Calculated properties

PBE+D3(BJ) predicts that ordered Sn₀.₅Ge₀.₅STe in Pm (pressure: 6 GPa) has a density of electronic states g(E) within roughly 0.2 eV on either side of the Fermi level of 0.420 states/eV per atom.

PBE gives niobium titanium oxide (NbTi₃O₈) in Immm (remark: doubtful) a density of electronic states g(E) within roughly 0.4 eV on either side of the Fermi level of 0.357 states/eV per atom.

PBEsol predicts that LaAlO3 in Imma (at 2 GPa) has an a of 5.321 Å, a lattice parameter b of 7.514 Å, a lattice constant c of 5.344 Å, a mass per unit volume of 6.649 g cm⁻³, a nearest-neighbor distance averaged over all atoms of 2.004 Å and a shortest Al–X distance (X any atom) of 1.892 Å. In experiments on LaAlO3 (perovskite, R-3c) at ambient pressure, the density is 6.532 g/cm³ (from unit-cell volume).

HSEsol predicts that Al₃As₂PO₁₂ in C2 (+1.6% axial strain in the [001] direction) has a calculated minimum direct band gap of 5.981 eV.

PBEsol gives ordered K₀.₅Li₀.₅BiO₃ in R32 an a of 5.745 Å, a lattice constant c of 14.27 Å, a mass per unit volume of 6.841 g cm⁻³, a nearest-neighbor distance averaged over all atoms of 2.154 Å, a minimum first-shell coordination distance d_min of Bi of 2.092 Å and a distance from Bi to its farthest first-shell neighbor of 2.146 Å.

r²SCAN+D3(BJ) predicts that Hf₃SSe₅ in R3 (-0.5% (0001) biaxial strain) (remark: doubtful) has an orientationally averaged effective hole mass (harmonic average) of 0.289 m_0.

PBE gives MnFePtCo5 in Pmmm (-1% uniaxial strain along [010]) a density of electronic states g(E) within roughly 0.2 eV on either side of the Fermi level of 1.194 states/eV per atom, an electron spin polarization in an energy window around EF of -43.65 %, a largest on-site spin moment of 3.055 Bohr magnetons, an E_strained − E_unstrained of 0.894 meV atom⁻¹ and an axial stress under uniaxial loading (tensile positive) of -2.415 GPa.

HSE06 gives copper niobium oxide (Cu₃NbO₄) in P4̄3m a calculated bandgap energy of 1.87 eV.

PBEsol gives HfTi3S8 in Cm a cell volume per atom of 20.2 A^3/atom.

PBEsol gives indium gallium aluminum nitride (InGaAlN₃) in P3m1 (-2.4% axial strain in the [0001] direction) an a of 3.277 Å, a lattice constant c of 7.888 Å, a mass per unit volume of 5.739 g cm⁻³, a nearest-neighbor distance averaged over all atoms of 1.934 Å, a minimum first-shell coordination distance d_min of Ga of 1.932 Å and a distance from Ga to its farthest first-shell neighbor of 1.983 Å.

rigid-ion Morse (force field) predicts that SrTiGeO₅ in P2₁/c (+1.2% (001) biaxial strain) (remark: doubtful) has a cell volume per atom of 13.3 A^3/atom. In experiments on unstrained SrTiGeO5 (P21/c), the volume is 12.75 Å³/atom (diffraction).

r2SCAN predicts that Pb₆SeTe₅ in P3̄m1 (+2% axial strain in the [112̄0] direction) has a ⟨ε⊥⟩ of -0.613 %.

PBEsol predicts that B1 AlN has a K0 of 263 GPa. In the lab, it shows a bulk modulus of 221 GPa (rocksalt).

PBE predicts that TaNbSe5 in Pmm2 (remark: doubtful: it relaxed to a cell whose proportions differ from the given one's by over 8%) has an enthalpy of formation of -0.48 eV/atom.

MACE-MPA-0 (machine-learned potential) predicts that intermetallic IrNiCu in P3m1 has a lowest zone-center optical phonon frequency (negative if imaginary) of 96.15 cm^-1.

PET-OMat-S (machine-learned potential) predicts that ordered Ge₁.₅Si₁.₅N₄ in R3 (-1% (101̄0) biaxial strain) has an E_strained − E_unstrained of 2.895 meV atom⁻¹ and a direction-averaged in-plane stress σip (positive for tension) of -4.425 GPa.

PW91 predicts that SrBaTi2O6 in Fm-3m has an enthalpy of formation of -3.40 eV/atom.

LDA predicts that lead zinc oxide (Pb₃ZnO₄) in P4/mmm has an enthalpy of formation of -1.10 eV/atom.

PBEsol gives body-centered cubic K a mass per unit volume of 0.916 g cm⁻³, a nearest-neighbor distance averaged over all atoms of 4.515 Å, an a of 5.213 Å and a K-site bond length averaged over the 8 nearest neighbours of 4.515 Å. Experiment gives it a density of 0.862 g/cm³ (at STP) and a = 5.334 Å (bcc, 293 K).

PBEsol predicts that intermetallic AuPd₃In₄ in P3m1 has a cell volume per atom of 18.9 A^3/atom.

PBE predicts that ordered Ta₀.₅Nb₁.₅CN in R3̄m (-0.8% (0001) biaxial strain) has a cell volume per atom of 10.9 A^3/atom.

PBE predicts that scandium iron silicide (ScFe₂Si₃) in I4/mmm has an a of 3.787 Å and a lattice constant c of 24.24 Å.

HSE06@PBE predicts that AsTaF8 in Cmmm has a calculated minimum direct band gap of 4.553 eV.

RPBE predicts that ordered SnS₁.₇₅Se₀.₂₅ in R3m (remark: doubtful: it includes the strain energy of another functional's geometry) has an enthalpy of formation of -0.27 eV/atom.